Computed values

Measurements on RbAu3Se2 (P-3m1) find a volume of 28.17 Å³/atom (diffraction). MACE-MPA-0 (machine-learned potential) predicts that RbAu3Se2 [P-3m1] has a volume of 32 Å³/atom.

DFT-PBEsol gives MgY2O4 [I4/mmm] a ΔHf of -3.2 eV per atom.

DFT-PBE predicts that TiTaC2 [R-3m] (on the lattice of TiVC2) has a calculated band-gap energy of 0.0 eV.

DFT-PBE predicts that CuGaSSe [#156] (biaxial ε∥ = -0.5%, (11-20) plane) has an a of 3.928 angstrom, a lattice constant c of 6.380 angstrom, a calculated density of 4.734 g/cc, an average nearest-neighbour interatomic distance of 2.350 angstrom, a shortest center-to-vertex distance in the Ga coordination polyhedron of 2.381 angstrom and a first-shell Ga bond distance (max.) of 2.473 angstrom.

DFT-r2SCAN gives Co2OS [P-4m2] (spins ferromagnetic) (remark: doubtful: it includes the strain energy of another functional's geometry) a ΔHf of -0.5 eV per atom.

PBE+U predicts that KNiMo2O8 [#164] has a volume of 17 Å³/atom.

DFT-PBEsol gives Ga2Al2Sb3P [#156] (biaxial ε∥ = +3%, (0001) plane) an elastic strain energy of 17.76 meV/atom and an average in-plane normal stress (+ tensile, − compressive) of 3.489 GPa.

DFT-r2SCAN gives K2MoO4 (potassium molybdate) [#227] (remark: doubtful) an electron band mass of 4.50 m₀.

DFT-PBE predicts that V2MnCoP2 [#160] has an elastic stiffness c44 of 95.42 GPa.

TPSS gives TiNbAl2 [#47] a near-Fermi-level density of states (DOS, window half-width ≈ 0.2 eV) of 0.638 states/eV per atom and an average Fermi velocity of 3.972 10⁵ m/s.

DFT-r2SCAN predicts that Sr6MnNb2O12 [#12] has a net magnetic moment μ of 0.2 Bohr magnetons per atom.

DFT-r2SCAN predicts that HfW7N8 [#65] (keeping the HfNb7N8 lattice) has a near-Fermi-level density of states (DOS, window half-width ≈ 0.4 eV) of 0.482 states/eV per atom.